Formula  Space group  Case  Functional  Remark  Result  experimental value
Ag2CuIn3Sn2  Pm  -  WC  -  electronic density of states near the Fermi level (within about 0.2 eV) 0.379 states/eV per atom  -
ZnGeSe$_2$  R$\bar{3}$m, No. 166  -  DFT-PBE  -  electronic density of states near the Fermi level (within about 0.2 eV) 0.133 states/eV per atom  -
Co$_2$NF  R3m, No. 160  -  DFT-r2SCAN  doubtful  electronic density of states near the Fermi level (within about 0.2 eV) 0.310 states/eV per atom; spin polarization ratio near the Fermi energy -7.31 %  -
LaAg  Pm-3m  on the lattice of LaHg  DFT-PBE  -  electronic density of states near the Fermi level (within about 0.2 eV) 1.107 states/eV per atom; avg. Fermi velocity v$_F$ 4.246 10⁵ m/s  -
Zr2CN  R-3m  +3% biaxial strain in the (0001) plane, other dimensions held  DFT (LDA)  -  electronic density of states near the Fermi level (within about 0.2 eV) 0.271 states/eV per atom; avg. Fermi velocity v$_F$ 7.735 10⁵ m/s  -
In$_2$Zr$_3$Ba$_3$C$_2$  P$\bar{4}$m2, No. 115  -  DFT-r2SCAN  -  electronic density of states near the Fermi level (within about 0.2 eV) 0.496 states/eV per atom  -
rhombohedral trinickel diselenide  -  -  DFT (LDA)  -  electronic density of states near the Fermi level (within about 0.2 eV) 0.392 states/eV per atom  -
Co$_2$Nb  Fd$\bar{3}$m, No. 227  -  DFT-PBEsol  -  electronic density of states near the Fermi level (within about 0.2 eV) 1.565 states/eV per atom  -
Ti$_2$SSe$_2$Te  P3m1, No. 156  +3% biaxial strain in the (0001) plane, other dimensions held  rev-vdW-DF2  doubtful  electronic density of states near the Fermi level (within about 0.2 eV) 0.503 states/eV per atom  -
NbTaCN  P3m1, No. 156  +2.4% biaxial strain in the (0001) plane  PW91  -  electronic density of states near the Fermi level (within about 0.2 eV) 0.648 states/eV per atom  -
Ta$_2$S$_5$  I4/mmm, No. 139  at 3 GPa  LAK  -  electronic density of states near the Fermi level (within about 0.2 eV) 0.384 states/eV per atom  -
Nb$_4$CN$_3$  Cmmm, No. 65  -  LDA (VWN)  -  electronic density of states near the Fermi level (within about 0.2 eV) 0.415 states/eV per atom  -
PtSn2  I4/mmm  -  PBE+D3(BJ)  -  electronic density of states near the Fermi level (within about 0.2 eV) 0.531 states/eV per atom; avg. Fermi velocity v$_F$ 8.487 10⁵ m/s  -
PbGeSe$_4$  Cmmm, No. 65  -  DFT-PBE  -  electronic density of states near the Fermi level (within about 0.2 eV) 0.832 states/eV per atom  -
hcp thallium  -  +0.5% biaxial strain in the (0001) plane  PW91  -  electronic density of states near the Fermi level (within about 0.2 eV) 0.443 states/eV per atom; avg. Fermi velocity v$_F$ 10.61 10⁵ m/s; E(ε) − E(0) 0.006 meV/atom; mean in-plane stress σ$_∥$ (positive = tensile) 0.235 GPa  -
NbTiCN  R3m, No. 160  -  DFT-PBEsol  -  electronic density of states near the Fermi level (within about 0.2 eV) 0.348 states/eV per atom; avg. Fermi velocity v$_F$ 6.282 10⁵ m/s  -
InLi$_3$  Fm$\bar{3}$m, No. 225  on the lattice of Li3Cd  DFT-PBEsol  -  electronic density of states near the Fermi level (within about 0.2 eV) 0.391 states/eV per atom; avg. Fermi velocity v$_F$ 8.555 10⁵ m/s; shear modulus (VRH average) 15.86 GPa; aggregate Young's modulus Y (VRH) 39.74 GPa; C$_{11}$ 35.29 GPa; C$_{12}$ 22.53 GPa  -
IrCu  P-6m2  on the lattice of NiCu  DFT-PBEsol  -  electronic density of states near the Fermi level (within about 0.2 eV) 0.887 states/eV per atom; avg. Fermi velocity v$_F$ 3.966 10⁵ m/s  -
Sn$_2$AuPd$_5$  Amm2, No. 38  at 4 GPa  DFT-PBEsol  -  electronic density of states near the Fermi level (within about 0.2 eV) 0.360 states/eV per atom  -
Co  Fm-3m  -  DFT-PBE  -  electronic density of states near the Fermi level (within about 0.2 eV) 1.145 states/eV per atom; avg. Fermi velocity v$_F$ 3.817 10⁵ m/s; spin polarization ratio near the Fermi energy -73.84 %; maximum local spin moment 1.710 Bohr magnetons  Co (cubic close-packed (fcc), nanocrystalline, Fm-3m): ordered moment = 1.8 μB (film, 21.6 nm, for Co, 300 K, SQUID magnetometry)
MoWN$_2$  P3m1, No. 156  -4.5% biaxial strain in the (0001) plane  DFT-PBE  -  electronic density of states near the Fermi level (within about 0.2 eV) 0.379 states/eV per atom; E(ε) − E(0) 107.3 meV/atom; mean in-plane stress σ$_∥$ (positive = tensile) -40.18 GPa  -
MoW$_2$C$_2$Si  Amm2, No. 38  +2.25% shear strain between [001] and [010]  DFT-PBE  -  electronic density of states near the Fermi level (within about 0.2 eV) 0.429 states/eV per atom; E(ε) − E(0) 1.023 meV/atom; τ$_{shear}$ 1.258 GPa  -
AlB$_2$N$_2$P  Imm2, No. 44  -3.6% biaxial strain in the (001) plane  PBE+D3(BJ)  -  electronic density of states near the Fermi level (within about 0.2 eV) 0.104 states/eV per atom  -
CuAl  R$\bar{3}$m, No. 166  -  DFT-PBE  -  electronic density of states near the Fermi level (within about 0.2 eV) 0.328 states/eV per atom; avg. Fermi velocity v$_F$ 9.174 10⁵ m/s  -